Simulation summary

At the r2SCAN meta-GGA level, MnBe4P (space group F-43m) shows a shear modulus of 151 GPa and a Young's modulus of 340 GPa.

At the GGA-PBE level, Tl₃VO₄ (thallium vanadium oxide) (space group #173) shows a density of 5.83 g/cm³, an energy above competing phases of -54 meV/atom and a cohesive energy of 4.55 eV/atom.

According to GGA-PBE, intermetallic Ir₂TiGa (space group #225) has a net moment of 0.00 μB per atom.

At the r2SCAN meta-GGA level, Co₃GeSi₂ (space group #4) shows a volume of 11.0 Å³ per atom.

At the r2SCAN meta-GGA level, Rb2SeCl6 (space group Fm-3m) shows a net moment of 0.00 μB per atom.

At the r2SCAN+rVV10 level, Cr2SiO4 (space group Fddd) shows a density of 4.34 g/cm³, an energy above competing phases of 113 meV/atom and a cohesive energy of 5.77 eV/atom.

According to r2SCAN meta-GGA, the (211) intermetallic ScTiRh₂ surface (space group #225) has a work function of 3.62 eV.

According to r2SCAN+rVV10, intermetallic Cs₂TlBi (space group #225) has a net moment of 0.00 μB per atom.

At the r2SCAN+rVV10 level, HgCl (mercury chloride) (space group #15) shows a density of 7.33 g/cm³, an energy above competing phases of 39 meV/atom and a cohesive energy of 1.73 eV/atom. In experiments on Hg2Cl2 (I4/mmm), the cohesive energy is 631.21 kJ/mol (298 K). In experiments on Hg2Cl2 (tetragonal, I4/mmm), the density is 7.15 g/cm³ (293 K).

At the HSE06 hybrid DFT level, TiReF₈ (titanium rhenium fluoride) (space group #65) shows a calculated band gap of 2.01 eV.

According to GGA-PBE, Li₄NiMoO₆ (lithium nickel molybdenum oxide) (space group #5) has a volume of 8.9 Å³ per atom.

According to r2SCANh, CaN₂ (calcium nitride) (space group #139) has a calculated least direct gap of 1.46 eV, a density of 2.91 g/cm³ and an energy above competing phases of -60 meV/atom.

According to r2SCAN meta-GGA, MgH2 (space group Pn-3m) has a volume of 12.4 Å³ per atom. In experiments on MgH2 (P42/mnm), the volume is 10.27 Å³/atom (diffraction).

According to r2SCAN meta-GGA, Ca₂EuAlO₅ (calcium europium aluminum oxide) (space group #99) has an energy of formation of -3.21 eV per atom.

At the r2SCAN+U level, CrF₂ (chromium fluoride) (space group #61) shows a calculated least direct gap of 2.25 eV.

According to GGA-PBE, Ga₂Zr₄NbN₃ (gallium zirconium niobium nitride) (space group #160) has a shear modulus of 101 GPa and a Young's modulus of 251 GPa.

At the r2SCAN meta-GGA level, LaLuSe₂ (lanthanum lutetium selenide) (space group #166) shows a density of 7.79 g/cm³, a cohesive energy of 5.36 eV/atom and a states at Fermi level of 0.44 per eV per atom.

According to GGA-PBE, RbAuF4 (space group I4/mcm) has a volume of 20.7 Å³ per atom. In experiments on it, the volume is 18.86 Å³/atom (diffraction).

At the r2SCAN meta-GGA level, intermetallic NbAuAl (space group #91) shows a bulk modulus of 177 GPa.

At the r2SCAN+rVV10 level, CrSCl (space group Imma) shows an energy of formation of -1.02 eV per atom.

According to r2SCAN meta-GGA, ScVC₂ (scandium vanadium carbide) (space group #187) has a net moment of 0.00 μB per atom.

According to GGA-PBE, zeta-Nb₂O₅ has a net moment of 0.00 μB per atom.

At the r2SCAN meta-GGA level, CuMo₃Se₃ (copper molybdenum selenide) (space group #176) shows a calculated band gap of 0.00 eV.

At the HSE06 hybrid DFT level, delafossite LaCuO₂ (space group #166) shows a calculated least direct gap of 3.97 eV, a density of 5.38 g/cm³ and an energy above competing phases of -38 meV/atom.

At the r2SCAN meta-GGA level, K2Au4S3 (space group I-42m) shows a net moment of 0.00 μB per atom.

At the r2SCAN meta-GGA level, Sc₂Ti₂O₅Se₂ (space group #139) shows a density of 4.14 g/cm³, an energy above competing phases of 72 meV/atom and a cohesive energy of 6.27 eV/atom.

According to r2SCAN+U, Li₂CoFe₄O₈ (lithium cobalt iron oxide) (space group #1) has a net moment of 0.20 μB per atom.

According to r2SCAN meta-GGA, intermetallic La₂MgAl₂ (space group #65) has a net moment of 0.04 μB per atom.

At the GGA-PBE level, titanite-type CaSi₂O₅ shows a net moment of 0.00 μB per atom.

At the r2SCAN meta-GGA level, Ti₂CoH₈ (titanium cobalt hydride) (space group #139) shows a density of 4.31 g/cm³, an energy above competing phases of 198 meV/atom, a cohesive energy of 3.08 eV/atom and a states at Fermi level of 0.22 per eV per atom.

According to HSE06 hybrid DFT, LiBe₂(BO₃)F₂ (space group #5) has a calculated band gap of 8.14 eV.

According to HSE06 hybrid DFT, Ag₂BaSnS₄ (silver barium tin sulfide) (space group #23) has a net moment of 0.00 μB per atom.